trigonal ordered CdTe₀.₈Se₀.₂ in P3m1, start: r²SCAN by GW (G0W0@r²SCAN) => calculated VBM–CBM gap 1.36 eV; vs observed: CdTe0.8Se0.2 (alloy, F-43m): band gap = 1.43 eV (photoluminescence)
CeCuSb2 in P4/nmm by r2SCAN => calculated VBM–CBM gap 0.00 eV
orthorhombic Rb₂ZrO(P₂O₇) in Pnma by HSE06 => calculated VBM–CBM gap 6.60 eV
orthorhombic BiO(NO₃) (bismuthyl nitrate) in Aem2 by HSE06 => calculated VBM–CBM gap 4.30 eV
tetragonal ZrAu in P4/mmm by r²SCAN+rVV10 => calculated VBM–CBM gap 0.00 eV
Ga2GeO5 in Pnnm by HSE06 => calculated VBM–CBM gap 4.51 eV
tetragonal Ra₃Sc₂O₆ in I4/mmm by HSE06 => calculated VBM–CBM gap 3.26 eV
cubic CoPt₃ in Pm3̄m by r²SCAN+rVV10 => calculated VBM–CBM gap 0.00 eV